First-principles data

NaSnBr₃ (P31c, No. 159) / r²SCAN+rVV10 / largest coupling of a longitudinal thickness vibration 34.9 % / largest longitudinal piezoelectric stress coefficient 2.12 C/m² / largest transverse coefficient e31,f of a clamped film 0.85 C/m² / largest harvesting figure e31,f²/ε 1.8 GPa / hydrostatic piezoelectric coefficient 102.6 pC/N / least principal strain coefficient in a field along the polar axis 8.1 pC/N
Tc₂H (P3̄1m, No. 162) / r2SCAN / density 10.80 g/cm³ / energy above competing phases 17 meV/atom / cohesive energy 5.03 eV/atom / states at Fermi level 0.50 per eV per atom
LiHgGaF6 (P-31c) / r2SCAN / formation energy -2.51 eV per atom
ThReB₄ (Cmmm, No. 65) / r2SCAN / volume 11.2 Å³ per atom
WFeP (Pnma, No. 62) / r2SCAN (remark: the magnetic order is undecided) / largest atomic moment 0.17 μB / magnetisation 0.00 T / size of the spin polarisation at Fermi level 0.0 % / lead of parallel spins over the best other order -1 meV per magnetic atom
RbNdO₂ (R3̄m, No. 166) / r2SCAN (remark: 4f moments left out) / net magnetic moment 0.00 μB per atom
SrIr₂Si₂ (I4/mmm, No. 139) / PBE / volume 18.0 Å³ per atom
KGaCl4 (Pnna) / r2SCAN / computed band gap 5.07 eV
YRhP (P6₃/mmc, No. 194) / isotropic Eliashberg theory in PBEsol / superconducting temperature by isotropic Eliashberg theory 7.8 K
Ac₃AlO₆ (Cmc2₁, No. 36) / r2SCAN / mean electron effective mass 0.41 electron masses
NaTaXe₂Cl₆ (Fm3̄m, No. 225) / r²SCAN+rVV10 / volume 30.2 Å³ per atom
β-SnSe / r²SCAN, averaged at 300 K / mean hole mass 0.12 mₑ [experimental value: SnSe (orthorhombic Pnma (layered, black-phosphorus-like)): hole mass = 0.2 m_e (Shubnikov-de Haas oscillations)]
Li3MgZn2N3 (Imm2) / DD-r²SCANH with spin-orbit coupling / computed band gap 2.92 eV
CsBaI₃ (P4/nmm, No. 129) / r²SCAN+rVV10 / formation energy -1.92 eV per atom
Sc₅B₆ (R3̄m, No. 166) / r2SCAN / largest atomic moment 0.46 μB / magnetisation 0.08 T / size of the spin polarisation at Fermi level 6 % / lead of parallel spins over the best other order 0.9 meV per magnetic atom
ZrSnO₃ (R3m, No. 160) / r2SCAN / net magnetic moment 0.00 μB per atom
SrSiN2 (Pna21) / r2SCAN / computed least direct gap 3.56 eV [experimental value: SrSiN2 (P21/c): optical gap = 4.2 eV (roughly, at an unstated temperature)]
KMo2TcTe3 (Pm) / r²SCAN+rVV10 (remark: the magnetic order is undecided) / net magnetic moment 0.07 μB per atom
Cs₂Nb₃TcO₁₂ (P2₁, No. 4) / r2SCAN / electronic permittivity by r2SCAN 4.83
TiAl (Cmcm, No. 63) / r2SCAN / density 3.80 g/cm³ / cohesive energy 4.53 eV/atom / states at Fermi level 0.716 per eV per atom [experimental value: TiAl (L1_0, P4/mmm): cohesive energy = 4.51 eV per atom; TiAl (P4/mmm): density = 3.8 g/cm³ (stoichiometric binary)]
PbPoO₃ (R3m, No. 160) / r2SCAN / formation energy -1.09 eV per atom
CaLaRh2P2 (Imm2) / PBEsol with the coupling to phonons / Sommerfeld coefficient γ 16.02 mJ/(mol K²)
LiCuSb (P4/nmm, No. 129) / r2SCAN / density 5.92 g/cm³ / energy above competing phases 10 meV/atom / cohesive energy 3.01 eV/atom / states at Fermi level 0.31 per eV per atom
Hf(CN₂)₂ (Pbcn, No. 60) / r2SCAN / volume 16.2 Å³ per atom